Computed values

Crystal & Space group & Functional & Remark & ω_max(Γ) [cm-1] & expt. \\
\hline
GaAl3As3Bi & R3m & PET-OMAD-S (machine-learned potential) & without LO-TO splitting & 349 & - \\
Pb2CdMgP4 & I-4 & SevenNet-l3i5 (machine-learned potential) & without LO-TO splitting & 296 & - \\
LaSO & Cmce & GGA-PBEsol & without LO-TO splitting & 502 & highest zone-centre phonon 498 cm⁻¹ (powder, Raman) \\
PtCs2Cl2Br2 & Pmm2 & PET-OMAD-S (machine-learned potential) & without LO-TO splitting & 314 & - \\